Simulation summary

Nb₂Sb₁₂Te₂₁ in R3̄, #148, long dopant–dopant distance | r2SCAN+rVV10 | total spin magnetic moment of the cell 4 μB | largest single-site spin moment (m_max) 1.544 μB | pair association energy (negative favors association) -0.128 eV
(001)-oriented scheelite-type RbO₄I surface, thickness t = 6.5 Å | HSEsol | calculated Eg (direct) 4.884 eV
TiV5 in C2/m, (110) surface, 10.9 Å film | r2SCAN meta-GGA | electron work function 3.9 eV
InV₂ in I4/mmm, #139 | optB88-vdW | electronic density of states near the Fermi level (within about 0.2 eV) 0.722 states/eV per atom | average electron speed at the Fermi level 3.405 10⁵ m/s
Pb₄CaS₅ in I4/m, #87, substitutional antimony impurity at the lead site (Sb_{Pb}), substituted fraction x = 1/12 | HSE06 hybrid DFT | calculated largest Eg near the Fermi energy 1.458 eV | calculated gap between the highest occupied and lowest unoccupied levels 0.000 eV
In2BiSbTe4 in P2/m, I substituting for Te (next to 2 Bi, 3 In and 1 Sb), 1 in 16 | DFT-LDA (remark: doubtful: it includes the strain energy of another functional's geometry) | substitution energy -0.1 eV
HfZrWIr in F-43m | r2SCAN+SOC | electronic density of states near the Fermi level (within about 0.4 eV) 0.758 states/eV per atom
AlCuAg₂Se₄ in I4̄, #82, neutral oxygen interstitial (Oᵢ), 32-atom supercell, referenced to the pure elements | HSE06 hybrid DFT (remark: doubtful: it includes the strain energy of another functional's geometry) | defect formation energy -1.0 eV
1T'-tantalum ditelluride | rVV10 | bulk modulus B 42 GPa
CuLaBaO₄ in I4mm, #107 | PBEsol+DMFT | largest local d moment surviving at long times in the paramagnet 0.178 μB | largest unscreened (instantaneous) d-shell local moment 0.934 μB
Rh₂TbGe₂ in I4/mmm, #139 | MVS | net magnetization 1.3 μB/atom [lab value: saturation moment per atom 1.76 μB (in a saturating field, 1.5 K, extraction magnetometry)]
ZnIrMnTi in F4̄3m, #216 | r2SCAN meta-GGA | electronic density of states near the Fermi level (within about 0.2 eV) 0.619 states/eV per atom | average electron speed at the Fermi level 3.154 10⁵ m/s | near-EF spin polarization -14.86 % | largest single-site spin moment (m_max) 3.923 μB
Al₃Ru₆NbTi₂ in C2/m, #12 | WC | electronic density of states near the Fermi level (within about 0.4 eV) 0.697 states/eV per atom
CdHg4Se3Te2 in Cm, neutral Te vacancy (next to 2 Cd and 2 Hg), 30-atom cell, from the pure elements | BLYP | defect formation energy 1.6 eV
AlCoFe₇Nb₃ in P3m1, #156, neutral iron monovacancy (V_{Fe}) (next to 1 Co and 5 Fe), 36-atom supercell, referenced to the pure elements | PET-OMat-S (machine-learned potential) (remark: not the ground state) | defect formation energy 1.9 eV
hcp Ru in P63/mmc, Ga substituting for Ru, 1 in 36 | r2SCAN meta-GGA | electronic density of states near the Fermi level (within about 0.4 eV) 0.807 states/eV per atom